With r2SCAN meta-GGA, we obtain for ScAl3N4 in Amm2 (at 20 GPa) (remark: without LO-TO splitting) a top zone-centre optical mode of 813 cm^-1.
With r2SCAN meta-GGA, we obtain for monoclinic LiMnO2 in C2/m (remark: not the ground state; without LO-TO splitting) a top zone-centre optical mode of 618 cm^-1. Measurements on LiMnO2 (Pmmn) find a highest zone-centre phonon of 657 cm⁻¹ (powder, Raman).
With rVV10, we obtain for SnZrS2Te2 in Cm (remark: without LO-TO splitting) a top zone-centre optical mode of 298 cm^-1.
Calculations on BaAu3Ga2 in P6/mmm (at the lattice parameters of BaPd3Ga2) with MACE-MPA-0 (machine-learned potential) (remark: without LO-TO splitting) yield a top zone-centre optical mode of 226 cm^-1.
With r²SCAN+D3(BJ), we obtain for Ti3Sn2S5Se5 in P3m1 (at 2 GPa) (remark: without LO-TO splitting) a top zone-centre optical mode of 365 cm^-1.
Calculations on Ga5AlP4As2 in P3m1 with HSE06 hybrid DFT (remark: without LO-TO splitting) yield a top zone-centre optical mode of 479 cm^-1.
With r2SCAN meta-GGA, we obtain for YZn3Ru2 in Cmmm (remark: without LO-TO splitting) a top zone-centre optical mode of 280 cm^-1.
With GGA-PBEsol, we obtain for Pt4Si3Ge in Pm (-3% uniaxial strain along [001]) (remark: without LO-TO splitting) a top zone-centre optical mode of 403 cm^-1.